DFT results

Within GGA-PBE, Fe6PtGe in P4/mmm, No. 123 (-0.8% uniaxial deformation along [001]) is found to have a cell parameter a of 3.778 Å, a c lattice constant of 6.979 Å, a calculated density of 10.05 g/cc, an average nearest-neighbour interatomic distance of 2.552 Å, a distance from iron to the closest atom in its first coordination shell of 2.532 Å and a distance from iron to the furthest atom in its first coordination sphere of 2.671 Å. AgGaO2 in R-3m, No. 166 (using the AgInO2 cell parameters) was studied in r²SCAN, where its elastic stiffness c33 equals 223.7 GPa, its elastic stiffness c44 equals 26.19 GPa and its Poisson's ratio ν_H in the Hill approximation equals 0.371. Within rev-vdW-DF2, VWMoSi6 in Fmm2, No. 42 is found to have an atomic volume of 13.4 Å³ per atom. CuGaCd in Pmmm (-2.25% biaxial strain in the (001) plane) was studied in PET-MAD-S 1.6 (machine-learned potential), where its ΔE vs. the undeformed cell equals 10.58 meV per atom and its average in-plane stress (σ_xx + σ_yy)/2 (tensile > 0) equals -4.385 GPa. beta-Ta in P42/mnm (-0.5% biaxial strain in the (001) plane) was studied in GGA-PBE, where its cell parameter a equals 10.19 Å, its c lattice constant equals 5.364 Å, its calculated density equals 16.17 g/cc, its average nearest-neighbour interatomic distance equals 2.731 Å, its distance from tantalum to the closest atom in its first coordination shell equals 2.674 Å and its distance from tantalum to the furthest atom in its first coordination sphere equals 3.366 Å. In experiments on unstrained Ta (β, P42/mnm), a = 10.194, c = 5.313 Å and the density is 16.326 g/cm³. Pd2Mn3O8 in R-3m, No. 166 was studied in r²SCAN, where its maximum local spin moment equals 2.950 μB. Ta2TiC3 in P-3m1, No. 164 was studied in PET-MAD-S 1.6 (machine-learned potential), where its atomic volume equals 10.8 Å³ per atom. Sr2ZrRuO6 in P4/mmm, No. 123 was studied in MACE-MPA-0 (machine-learned potential) (remark: not the ground state; without LO-TO splitting), where its maximum zone-center phonon frequency (no LO-TO splitting) equals 714 cm⁻¹. HfWVC3 in P-3m1, No. 164 (ordering with P-3m1 symmetry, 0% of pairs unlike) was studied in RPBE (remark: doubtful: it includes the strain energy of another functional's geometry), where its relative energy vs. P3m1 ordering equals 18.82 meV per atom. Cu2CoMnO4 in I-4m2, No. 119 was studied in PET-OMat-S (machine-learned potential) (remark: doubtful: it relaxed to a cell whose proportions differ from the given one's by over 8%), where its polycrystalline shear modulus in the Voigt-Reuss-Hill approximation equals 41.79 GPa, its Young's modulus (Voigt–Reuss–Hill average) equals 112.6 GPa, its elastic stiffness c11 equals 266.9 GPa, its elastic stiffness c12 equals 185.1 GPa, its elastic stiffness c13 equals 92.54 GPa and its elastic stiffness c33 equals 94.29 GPa. bcc Ni was studied in GGA-PBE, where its density of states within about 0.2 eV of the Fermi energy equals 1.639 states/eV per atom, its avg. Fermi velocity v_F equals 2.689 10⁵ m/s, its spin polarisation near the Fermi level equals -65.69 % and its maximum local spin moment equals 0.548 μB. Experimentally, Ni (Fm-3m) has an ordered moment of 0.62 μB (for Ni, neutron scattering). Within PBE0@PBE, Sr2HfPbO6 in Fm-3m, No. 225 (P = 3 GPa) is found to have a computed direct band gap of 5.246 eV. Within r²SCAN, La2Au2MgSn in P3m1, No. 156 is found to have a density of states within about 0.2 eV of the Fermi energy of 0.712 states/eV per atom. Within GW (G₀W₀@PBE), hexagonal BN (+2.4% uniaxial deformation along [11-20]) is found to have a computed band gap of 4.96 eV. Experiment gives unstrained BN (hexagonal, P63/mmc) a band gap of 6.0 eV (direct). cubic BaTiO3 was studied in GW (G₀W₀@PBE), where its computed band gap equals 3.02 eV. In experiments on it, the band gap is 3.41 eV (thermal gap from high-temperature equilibrium conductivity (above 600 C), conductivity minimum vs PO2). An atomically thin sheet of CrSe2 was studied in r²SCAN, where its total magnetic moment per atom equals 0.78 μB/atom.